{"formula": "Ac2InGe2", "sg": "P4/mbm", "xc": "PBEsol", "volume [Å3/atom]": 28.1}
{"formula": "B6 Co1 Sc1 V1", "sg": "No. 55", "xc": "r2SCAN", "volume [Å3/atom]": 8.2}
{"formula": "Os1 Re8 Ru1", "sg": "No. 38", "xc": "r2SCAN", "volume [Å3/atom]": 14.5}
{"formula": "Ag1 In1 Se4 Si1", "sg": "No. 82", "xc": "r2SCAN+rVV10", "volume [Å3/atom]": 25.5}
{"formula": "Ca2 Ge1 Se3", "sg": "No. 164", "xc": "r2SCAN+rVV10", "volume [Å3/atom]": 24.7}
{"formula": "CeV4O12", "sg": "Pbcn", "xc": "r2SCAN", "volume [Å3/atom]": 17.0}
{"formula": "Ag1 Te4", "sg": "No. 166", "xc": "rev-vdW-DF2", "volume [Å3/atom]": 28.8}
{"formula": "Bi2 Cl2 O4 Th1", "sg": "No. 139", "xc": "HSE06", "volume [Å3/atom]": 17.9}
{"formula": "Ra1 Sn1", "sg": "No. 63", "xc": "r2SCAN", "volume [Å3/atom]": 43.0}
{"formula": "P2 Si1", "sg": "No. 62", "observed": "P2 Si1 (Pa-3): volume = 15.36 Å³/atom (diffraction)", "xc": "HSE06", "volume [Å3/atom]": 20.7}
{"formula": "In6Sn5", "sg": "I4/mmm", "xc": "PBEsol", "volume [Å3/atom]": 25.9}
{"formula": "triclinic CuWO4", "observed": "volume = 11.10 Å³/atom (diffraction)", "xc": "r2SCAN+U", "volume [Å3/atom]": 11.1}
{"formula": "Ag2AuPSe4", "sg": "Pmn21", "xc": "r2SCAN", "volume [Å3/atom]": 24.2}
{"formula": "O6 Re1 Sr2 Zn1", "sg": "No. 87", "observed": "volume = 12.46 Å³/atom (diffraction)", "xc": "r2SCAN", "volume [Å3/atom]": 12.4}
{"formula": "Nb2 Se1", "sg": "No. 129", "observed": "Nb2 Se1 (C2/m): volume = 18.51 Å³/atom (diffraction)", "xc": "r2SCAN", "volume [Å3/atom]": 19.6}
{"formula": "Bi2 Ca1 Mg4 Sn1", "sg": "No. 194", "xc": "HSE06", "volume [Å3/atom]": 28.9}
{"formula": "chalcopyrite BeGeP2", "xc": "r2SCAN", "volume [Å3/atom]": 17.5}
{"formula": "Cu1 Si1 Th1", "sg": "No. 194", "xc": "r2SCAN", "volume [Å3/atom]": 20.2}
{"formula": "OsZnGaGe", "sg": "P42nm", "xc": "r2SCAN", "volume [Å3/atom]": 17.5}
{"formula": "In3 O6 Sn1", "sg": "No. 206", "xc": "r2SCAN", "volume [Å3/atom]": 13.4}
{"formula": "Al8 Ir7 Os1", "sg": "No. 221", "xc": "r2SCAN", "volume [Å3/atom]": 13.4}
{"formula": "YbNi3", "sg": "R-3m", "xc": "r2SCAN", "volume [Å3/atom]": 13.8}
{"formula": "Be2 W1", "sg": "No. 139", "xc": "r2SCAN", "volume [Å3/atom]": 10.8}
{"formula": "Nb5ReNi2B6", "sg": "Amm2", "xc": "r2SCAN", "volume [Å3/atom]": 10.9}
{"formula": "Ac2O3", "sg": "Cmcm", "observed": "Ac2O3 (P-3m1): volume = 18.16 Å³/atom (diffraction)", "xc": "r2SCAN", "volume [Å3/atom]": 18.4}
{"formula": "B7 Mg3", "sg": "No. 175", "xc": "r2SCAN", "volume [Å3/atom]": 9.9}
{"formula": "Hf2InC MAX phase", "sg": "No. 194", "xc": "r2SCAN", "volume [Å3/atom]": 17.6}
{"formula": "ordered CdSn0.5Si0.5P2", "sg": "No. 82", "xc": "r2SCANh", "volume [Å3/atom]": 23.2}
{"formula": "Nb1 O2 V1", "sg": "No. 166", "xc": "r2SCAN", "volume [Å3/atom]": 11.3}
{"formula": "SrAc2H4S2", "sg": "I4/mmm", "xc": "r2SCAN", "volume [Å3/atom]": 19.2}
{"formula": "AuSiAs", "sg": "R-3", "xc": "HSE06+D3", "volume [Å3/atom]": 21.1}
{"formula": "Pb2PoTe", "sg": "P4/mmm", "xc": "r2SCAN+rVV10", "volume [Å3/atom]": 35.2}